Calculations on trigonal B1 In1 N1 P1 [P3m1, No. 156] (at 10 GPa) with DFT-HSE06 yield an a of 3.271 angstrom, a lattice parameter c of 5.580 angstrom, a crystal density of 5.481 g/cm3, a mean distance to the closest neighbouring atom of 1.787 angstrom, a min. B–1NN distance of 1.520 angstrom and a longest B–X distance (X = first-shell neighbor) of 1.520 angstrom.

Calculations on tetragonal ordered Mg0.2Zn0.8S0.2Se0.8 [I-4m2, No. 119] (-2% uniaxial strain along [001]) with DFT-HSE06 yield an a of 4.052 angstrom, a lattice parameter c of 27.99 angstrom, a crystal density of 4.580 g/cm3, a mean distance to the closest neighbouring atom of 2.447 angstrom, a min. Se–1NN distance of 2.461 angstrom and a longest Se–X distance (X = first-shell neighbor) of 2.545 angstrom.

With DFT-r2SCAN, we obtain for hexagonal C1 N1 Ta1 V1 [P-6m2, No. 187] an a of 3.535 angstrom, a lattice parameter c of 4.270 angstrom, a crystal density of 9.268 g/cm3 and a mean distance to the closest neighbouring atom of 2.041 angstrom.

Calculations on monoclinic strontium thorium copper sulfide Sr2ThCu2S5 [C2/m, No. 12] with DFT-HSE06 yield an a of 13.10 angstrom, a cell length b of 4.045 angstrom, a lattice parameter c of 9.397 angstrom, a crystal density of 5.096 g/cm3, a mean distance to the closest neighbouring atom of 2.515 angstrom and a conventional unit cell angle β of 114.6 degrees.

With DFT-r2SCAN, we obtain for orthorhombic titanium(IV) nitride (Ti3N4) [Pnma, No. 62] an a of 9.335 angstrom, a cell length b of 2.999 angstrom, a lattice parameter c of 9.971 angstrom, a crystal density of 4.750 g/cm3 and a mean distance to the closest neighbouring atom of 1.977 angstrom.

With DFT-r2SCAN, we obtain for FeCo3Al2 [P4/mmm] an a of 2.837 angstrom, a lattice parameter c of 8.511 angstrom, a crystal density of 6.946 g/cm3, a mean distance to the closest neighbouring atom of 2.446 angstrom and an average bond length from Co to its 8 closest atoms of 2.457 angstrom.

Calculations on rhombohedral Al1 P1 Si1 [R3m, No. 160] (+0.75% biaxial strain in the (11-20) plane) with DFT-r2SCAN yield an a of 3.870 angstrom, a lattice parameter c of 28.87 angstrom, a crystal density of 2.302 g/cm3, a mean distance to the closest neighbouring atom of 2.345 angstrom, a min. Si–1NN distance of 2.296 angstrom and a longest Si–X distance (X = first-shell neighbor) of 2.501 angstrom.

With DFT-r2SCAN, we obtain for Sr2H2BrI [P4mm] an a of 4.257 angstrom, a lattice parameter c of 8.054 angstrom, a crystal density of 4.369 g/cm3 and a mean distance to the closest neighbouring atom of 2.767 angstrom.

With DFT-r2SCAN, we obtain for NiCuSb2 [P-3m1] (+1% biaxial strain in the (11-20) plane) an a of 4.086 angstrom, a lattice parameter c of 5.156 angstrom, a crystal density of 8.227 g/cm3, a mean distance to the closest neighbouring atom of 2.597 angstrom, a min. Sb–1NN distance of 2.615 angstrom and a longest Sb–X distance (X = first-shell neighbor) of 2.749 angstrom. When unstrained NiCuSb2 (P-3m1) is measured, a = 4.057, c = 5.134 Å (300 K, synchrotron powder XRD).

Calculations on tetragonal CaAuGa6 intermetallic [P4/mmm, No. 123] with DFT-PBEsol yield an a of 4.422 angstrom, a crystal density of 7.022 g/cm3 and a mean distance to the closest neighbouring atom of 2.643 angstrom.

With DFT-r2SCAN, we obtain for orthorhombic tin lead silicide Sn3PbSi2 [Imm2, No. 44] (+3.6% biaxial strain in the (100) plane) an a of 4.296 angstrom, a cell length b of 4.591 angstrom, a lattice parameter c of 19.57 angstrom, a crystal density of 5.331 g/cm3, a mean distance to the closest neighbouring atom of 2.706 angstrom and a min. Pb–1NN distance of 2.759 angstrom.

With DFT-r2SCAN, we obtain for tetragonal Rh5Pt intermetallic [P4/mmm, No. 123] an a of 2.701 angstrom, a lattice parameter c of 11.49 angstrom, a crystal density of 14.05 g/cm3 and a mean distance to the closest neighbouring atom of 2.677 angstrom.